crystal & space group & theory & V/N [Å³/atom] & measured \\
\hline
SrC2N2S2 & C2/c & PET-OMat-S (machine-learned potential) & 20.0 & volume = 19.12 Å³/atom (diffraction) \\
ordered Al0.5In0.5 & P4/mmm & revPBE & 22.8 & - \\
ordered NaAgS0.5Te0.5 & P4mm & DFT (PBEsol) & 22.0 & - \\
HfWO5 & Pm & DFT (r2SCAN) & 12.9 & - \\
spinel cadmium gallate & Fd-3m & DFT-LDA & 11.2 & - \\
L12 yttrium trialuminide & - & DFT (r2SCAN) & 19.1 & - \\
beta-tin & I41/amd & DFT (PBE) & 28.4 & volume = 27.05 Å³/atom (diffraction) \\
tetragonal iron telluride & - & PBE+D3(BJ) & 20.4 & FeTe (P63/mmc): volume = 17.67 Å³/atom (diffraction) \\
ReWMoO9 & P3m1 & optB88-vdW & 13.9 & - \\
PbLi2Sn & Fm-3m & DFT (PBE) & 21.6 & - \\
Ta4NbVN6 & P-6 & DFT (PBEsol) & 10.9 & - \\
WGeSi & C2/m & PET-OMAD-S (machine-learned potential) & 14.1 & - \\